DFT results

1. MnCrCaP2 in #119: DFT-r2SCAN (remark: doubtful: it relaxed to a cell whose proportions differ from the given one's by over 8%) average volume per atom 16.6 Å³/atom
2. SrRaBr4 in #166: DFT-PBEsol average volume per atom 35.8 Å³/atom
3. PbSb2O6 in #12: MACE-MPA-0 (machine-learned potential) average volume per atom 15.8 Å³/atom [experiment: PbSb2O6 (P-31m): volume = 14.49 Å³/atom (diffraction)]
4. Nb5Mo3 in P4/mmm, at 6 GPa: r²SCAN+SOC average volume per atom 16.5 Å³/atom
5. Ta in #229, -0.5% biaxial strain in the (111) plane: EAM (force field) average volume per atom 17.9 Å³/atom [experiment: unstrained Ta (Im-3m): volume = 18.06 Å³/atom (diffraction)]
6. CdPb2S2Se in #156: DFT-HSE06 average volume per atom 25.3 Å³/atom
7. Sc2GeSe4 in #166: r²SCAN+D3(BJ) average volume per atom 25.5 Å³/atom
8. Ba4N2HCl in #166: r²SCAN+D3(BJ)-ATM average volume per atom 25.5 Å³/atom
9. Al2Sr3O6 in #139, -0.8% biaxial strain in the (001) plane: DFT-r2SCAN average volume per atom 12.8 Å³/atom
10. GaCuPd2 in #123: DFT-PBEsol average volume per atom 13.5 Å³/atom
11. TiO2 in Pna21, +2% uniaxial strain along [010]: Buckingham (force field) average volume per atom 25.5 Å³/atom [experiment: unstrained TiO2 (P42/mnm): volume = 10.39 Å³/atom (300 K, diffraction)]
12. Ga2Au2Y in #139: DFT-r2SCAN average volume per atom 19.7 Å³/atom